Simulation summary

## In2GaAlSb4 (R3m)
MACE-MPA-0 (machine-learned potential) results
average volume per atom: 33 A^3/atom

## trigonal BaAlSiH (P3m1, trigonal)
DFT-LDA results
average volume per atom: 20 A^3/atom

## monoclinic rubidium lanthanum manganese arsenide (RbLaMn₄As₄) (C2/m, monoclinic)
GGA-PBE results
average volume per atom: 21 A^3/atom

## trigonal hafnium(IV) telluride (HfTe₂) (P-3m1, trigonal)
vdW-DF results
average volume per atom: 34 A^3/atom

## monoclinic ruthenium cobalt nickel silicide (RuCo₂NiSi₈) (Cm, monoclinic), pressurized to 8 GPa
r2SCAN meta-GGA results
average volume per atom: 13 A^3/atom

## orthorhombic In₂TeS (Ama2, orthorhombic)
DFT-LDA results
average volume per atom: 27 A^3/atom

## monoclinic intermetallic Fe₇Co₅Ni₂ (P2/m, monoclinic)
PET-OMat-S (machine-learned potential) results
average volume per atom: 11 A^3/atom

## marcasite ruthenium diphosphide, uniaxial [100] strain of +2%
GGA-PBEsol results
average volume per atom: 14 A^3/atom
experiment: unstrained RuP2 (Pnnm): volume 14.42 Å³/atom (diffraction)

## orthorhombic Si₂GeO₆ (C222, orthorhombic), -1.6% (001) biaxial strain
PET-OMAD-S (machine-learned potential) results
average volume per atom: 14 A^3/atom

## monoclinic scandium bismuth oxide (ScBiO₃) (Cc, monoclinic), -1.2% (100) biaxial strain
PET-MAD-S 1.6 (machine-learned potential) results
remark: doubtful
average volume per atom: 14 A^3/atom
experiment: unstrained ScBiO3 (C2): volume 13.73 Å³/atom (diffraction)

## orthorhombic tantalum niobium oxide (TaNb₃O₈) (Cmmm, orthorhombic)
GGA-PBE results
average volume per atom: 12 A^3/atom

## 21R-carborundum (R3m, rhombohedral)
GFN1-xTB (tight binding) results
average volume per atom: 11 A^3/atom
experiment: SiC (P3m1): volume 10.34 Å³/atom (diffraction)

## Zr2SiGe (Pmn21)
PET-OMat-S (machine-learned potential) results
average volume per atom: 18 A^3/atom

## orthorhombic hafnium vanadium oxide (HfVO₄) (Cmmm, orthorhombic)
GGA-PBE results
average volume per atom: 11 A^3/atom

## monoclinic indium gallium antimonide (In₄GaSb₅) (Cm, monoclinic), +1.2% (001) biaxial strain
SevenNet-l3i5 (machine-learned potential) results
average volume per atom: 36 A^3/atom

## Zr2STe3 (P-3m1)
rev-vdW-DF2 results
average volume per atom: 28 A^3/atom

## cubic barium strontium hafnium oxide (BaSrHf₂O₆) (Fm-3m, cubic)
GGA-PBE results
average volume per atom: 15 A^3/atom

## orthorhombic gadolinium nickel silicide (Gd₃Ni₄Si₄) (Immm, orthorhombic)
PBE+U results
average volume per atom: 16 A^3/atom

## trigonal Al₃PAs₂ (P3m1, trigonal)
PET-OMAD-S+D3(BJ) (machine-learned potential) results
average volume per atom: 21 A^3/atom

## TaFePb2Si2 (C2/m)
GGA-PBEsol results
average volume per atom: 18 A^3/atom

## Ga2NP (P-4m2)
MACE-MPA-0 (machine-learned potential) results
average volume per atom: 16 A^3/atom

## h-ScN (P63/mmc)
GGA-PBE results
average volume per atom: 14 A^3/atom
experiment: ScN (Fm-3m): volume 10.94 Å³/atom (diffraction)

## Pt4AgPdSn2 (R3m)
GGA-PBEsol results
average volume per atom: 16 A^3/atom

## alpha-silver aluminium oxide
PBE+D3(BJ) results
average volume per atom: 11 A^3/atom
experiment: AgAlO2 (P63/mmc): volume 11.09 Å³/atom (diffraction)